Computed values

Compound	Symmetry	Functional	V/N [Å3/atom]	measured
tetragonal SrIF (strontium fluoride iodide)	P4/nmm	r²SCAN	27.7	-
trigonal Ba1 Cu2 Ge2 Y1	P-3m1	r²SCAN	22.2	-
Pb3(AsO4)2	Cm	GGA-PBE	16.1	Pb3(AsO4)2 (P21/c): volume 15.04 Å³/atom (diffraction)
trigonal Hf1 La1 O6 Sb1	P-31c	GGA-PBE	14.8	-
monoclinic Ge1 O5 Pb3	P2_1	GGA-PBE	18.2	volume 16.69 Å³/atom (diffraction)
HfNi3Al2	P-3m1	r²SCAN	13.1	-
α-Al4SiC4	-	r²SCAN	11.2	volume 11.20 Å³/atom (298 K, diffraction)
orthorhombic Cs1 Cu1 K1 Sb1	Cmcm	r²SCAN+rVV10	34.7	-
Cu2ZrCl6	P-31m	HSE06+D3	21.4	-
orthorhombic As1 Rh1 Se1	Pca2_1	r²SCAN	17.7	-
Cu2Ni6O7(OH)2	C2/m	r²SCAN+rVV10	8.8	-
rhombohedral Ag3 Cl6 Fe1	R3	r²SCAN+rVV10	21.9	-